Simulation summary

1. ordered W0.5Mo0.5SSe (Cm), +1.5% biaxial strain parallel to (100): r2SCAN+D3(BJ) volume 19.7 Å³ per atom
2. CaFe2HfO6 (R32), at p = 3 GPa: SevenNet-0 (machine-learned potential) volume 11.2 Å³ per atom
3. W3Mo3PtAg (Pmmm): LDA volume 15.1 Å³ per atom
4. MgZnO2 (Pmmn), -2% biaxial strain in the (010) plane: rigid-ion Morse (force field) volume 9.1 Å³ per atom
5. LaB2 (P6/mmm): r²SCAN volume 13.8 Å³ per atom
6. InGaAlP3 (P3m1): GGA-PBEsol volume 21.9 Å³ per atom
7. Cr2WAlN4 (P3m1): MACE-MPA-0 (machine-learned potential) volume 8.9 Å³ per atom
8. beta-brass (CuZn) (Pm-3m): GGA-PBE volume 13.2 Å³ per atom [lab value: volume 12.77 Å³/atom (diffraction)]
9. CsSrBr3 (Pnma): GGA-PBE volume 42.4 Å³ per atom
10. C3Si2 (R3m), +1% biaxial strain parallel to (0001): GGA-PBEsol volume 9.9 Å³ per atom
11. m-HfO2, +0.75% biaxial strain parallel to (001): SevenNet-0 (machine-learned potential) volume 11.7 Å³ per atom [lab value: unstrained HfO2 (P21/c): volume 11.53 Å³/atom (diffraction)]
12. Li2HfWO6 (R3), -1.5% strain applied along the [0001] axis: SevenNet-0 (machine-learned potential) volume 11.0 Å³ per atom
13. Na4Li2VO5 (Cmcm): PBE+U volume 12.3 Å³ per atom
14. InGa5N6 (Cm), +0.5% biaxial strain parallel to (001): GGA-PBEsol volume 12.1 Å³ per atom
15. PbMg2I6 (R3m): LDA volume 34.3 Å³ per atom
16. B2NP (Ima2): GGA-PBE volume 8.9 Å³ per atom